DFT results

Compound & Symmetry & Theory & Result & expt. \\
\hline
Nb7Fe3B8 & P6/mmm & PBE & max. atomic moment 1.80 μB; absolute value of the spin polarization at EF 6 % & - \\
CoNiY & Imma & r2SCAN & max. atomic moment 1.56 μB; μ_0M_s 0.00 T; absolute value of the spin polarization at EF 0.0 %; ferromagnetic stabilization energy relative to the lowest competing magnetic order -13 meV per magnetic atom & - \\
low-temperature 4H-strontium manganite & - & r2SCAN & max. atomic moment 2.38 μB; μ_0M_s 0.00 T; ferromagnetic stabilization energy relative to the lowest competing magnetic order -94 meV per magnetic atom & ordered moment 2.27 μB (4-layer polytype, for Mn, neutron powder diffraction) \\
Cs4FeS5 & P-1 & r2SCAN+rVV10 & max. atomic moment 3.26 μB; μ_0M_s 0.00 T; ferromagnetic stabilization energy relative to the lowest competing magnetic order -484.3 meV per magnetic atom & - \\
CsF6VZn & Imma & r2SCAN & max. atomic moment 1.51 μB; μ_0M_s 0.00 T; ferromagnetic stabilization energy relative to the lowest competing magnetic order -2 meV per magnetic atom & - \\
F6ScZr & R-3m & r2SCAN & max. atomic moment 0.37 μB; μ_0M_s 0.00 T & - \\
Co2La2O5 & Ima2 & r2SCAN+U & max. atomic moment 2.49 μB; μ_0M_s 0.00 T; ferromagnetic stabilization energy relative to the lowest competing magnetic order -57 meV per magnetic atom & - \\
CuCr2O7 & P1 & r2SCAN+U & max. atomic moment 0.65 μB; μ_0M_s 0.00 T; ferromagnetic stabilization energy relative to the lowest competing magnetic order -2 meV per magnetic atom & - \\